Calculated properties

## cubic SnCs₂Br₆
r2SCAN+rVV10 results
volume: 34.8 Å³ per atom

## NaSi₃BO₈ (P1̄)
RPBE results
volume: 12.3 Å³ per atom
measured: volume 11.30 Å³/atom (diffraction)

## antifluorite Li₂Te
HSEsol results
volume: 22.3 Å³ per atom
measured: volume 22.93 Å³/atom (diffraction)

## NaInSe2 (R-3m)
HSEsol results
volume: 23.4 Å³ per atom
measured: volume 23.79 Å³/atom (diffraction)

## Bi₂SrO₆ (P3̄1m)
HSEsol results
volume: 15.5 Å³ per atom
measured: volume 15.77 Å³/atom (diffraction)

## In₂EuAs₂ (P6₃/mmc)
BLYP results
volume: 30.6 Å³ per atom
measured: volume 27.42 Å³/atom (90 K, diffraction)

## alpha-quartz-type GaAsO4 (P3121)
PBE results
volume: 14.6 Å³ per atom
measured: volume 13.61 Å³/atom (173 K, diffraction)

## Sr2SnSe5 (P21212)
PBEsol results
volume: 26.3 Å³ per atom
measured: volume 26.77 Å³/atom (293 K, diffraction)

## Laves phase Bi₂Cs (Fd3̄m)
rVV10 results
volume: 39.6 Å³ per atom

## powellite (MoCaO₄)
AM05 results
volume: 13.0 Å³ per atom
measured: volume 12.99 Å³/atom (298 K, diffraction)

## SmNaP₂S₆ (P2₁/c)
PBEsol results
volume: 21.5 Å³ per atom
measured: volume 21.80 Å³/atom (diffraction)

## PbO (P4/nmm)
r2SCAN+rVV10 results
volume: 19.8 Å³ per atom
measured: volume 19.63 Å³/atom (78 K, diffraction)

## CsVO3 (Pbcm)
PBE0 results
remark: it relaxed far from the starting structure
volume: 22.1 Å³ per atom
measured: volume 19.11 Å³/atom (diffraction)

## In₂Zn₃S₆ (P3m1)
r2SCANh results
volume: 21.5 Å³ per atom
measured: volume 22.29 Å³/atom (diffraction)

## perovskite ScTbO₃
rev-vdW-DF2 results
volume: 12.3 Å³ per atom
measured: volume 12.39 Å³/atom (diffraction)

## CdI2-type TiCl₂ (P3̄m1)
B3LYP results
remark: it relaxed far from the starting structure
volume: 41.6 Å³ per atom

## C15 Cr₂Zr
LAK results
volume: 18.2 Å³ per atom
measured: volume 15.65 Å³/atom (diffraction)

## chalcostibite CuSbS₂
r2SCAN+D4 results
volume: 20.6 Å³ per atom
measured: volume 20.70 Å³/atom (diffraction)

## AlBr₃ (P2₁/c)
LDA results
volume: 29.2 Å³ per atom
measured: volume 33.86 Å³/atom (diffraction)

## orthorhombic I
SCAN results
volume: 43.0 Å³ per atom
measured: volume 42.63 Å³/atom (diffraction)

## wulfenite (PbMoO4) (I41/a)
PBE+U results
volume: 15.6 Å³ per atom
measured: volume 14.90 Å³/atom (diffraction)

## honeycomb IrNa₂O₃
vdW-DF3-opt2 results
volume: 11.3 Å³ per atom

## seligmannite (CuPbAsS₃)
SCAN results
volume: 23.0 Å³ per atom
measured: volume 22.44 Å³/atom (diffraction)

## rock-salt YbAs
RPBE results
volume: 25.5 Å³ per atom
measured: volume 23.12 Å³/atom (diffraction)

## gamma-CsPbI3 (Pnma)
PBEsol results
volume: 46.4 Å³ per atom
measured: volume 44.51 Å³/atom (295 K, diffraction)

## ThCr2Si2-type Pd₂BaAs₂ (I4/mmm)
PBE0 results
volume: 20.9 Å³ per atom

## chalcopyrite CdSiAs₂ (I4̄2d)
AM05 results
volume: 23.7 Å³ per atom

## ErVO4 (I41/amd)
PBE0 results
volume: 12.9 Å³ per atom
measured: volume 13.17 Å³/atom (diffraction)

## L12 PdCu3 (Pm-3m)
LAK results
volume: 13.4 Å³ per atom
measured: volume 12.56 Å³/atom (diffraction)

## CsSCN (Pnma)
PBE results
volume: 28.9 Å³ per atom
measured: volume 26.31 Å³/atom (diffraction)

## B2 CsBr
PBE results
volume: 42.3 Å³ per atom

## ZnTmCsTe₃ (Cmcm)
HSE06 results
volume: 36.5 Å³ per atom
measured: volume 34.86 Å³/atom (153 K, diffraction)